Computed values

| Compound | Symmetry | System | Method | Calculated direct gap Eg,dir [eV] | measured |
|---|---|---|---|---|---|
| GeHf3O8 | Cmmm | - | GGA-PBEsol | 2.443 | - |
| BaC2Cl2N2S2Sn | Pm | under biaxial strain of -0.8% in the (001) plane | GGA-PBEsol | 2.721 | - |
| SrH2 | Pnma | on the lattice of CaH2 | GGA-PBE | 3.836 | - |
| Ca2HfO6Zr | P4/mmm | - | HSEsol | 5.339 | - |
| AsK3Li3P | R3m | under biaxial strain of +1.6% in the (0001) plane | HSE06@PBE | 1.872 | - |
| GeBiInTe4 | - | sheet | HSEsol | 0.999 | - |
| rock-salt SrSe | Fm-3m | +2% biaxial strain in the (001) plane | GW (G0W0@PBE) | 4.172 | unstrained SrSe (Fm-3m): smallest direct gap 4.47 eV (single crystal, optical spectra) |
| GeIn2O7Si | Cm | - | mBJ | 4.753 | - |
| GeHfO6Sr2 | Fm-3m | under an applied pressure of 5 GPa | GGA-PBEsol | 4.810 | - |
| Si11Sn | R3 | under biaxial strain of +3% in the (0001) plane | HSE | 0.984 | - |
| orthorhombic LaO3Sc | - | +4.5% [100] uniaxial strain, lateral dimensions fixed | r²SCAN | 4.314 | unstrained LaO3Sc (Pnma): band gap 6.0 eV (onset of optical conductivity) |
| LuNbO4 | P-4m2 | - | SCAN | 2.404 | - |
| AlIn2O6Sc | Cm | -1% [100] uniaxial strain | GGA-PBE | 2.132 | - |
| Hf3O8Sn | P3m1 | under biaxial strain of +1.6% in the (0001) plane | GGA-PBE | 3.954 | - |
| Ga2N5Sc3 | C2/m | - | DFT-LDA | 1.283 | - |
| Ba2SnTiO6 | Fm-3m | +2% biaxial strain in the (001) plane, other dimensions held | PBE0 | 4.537 | - |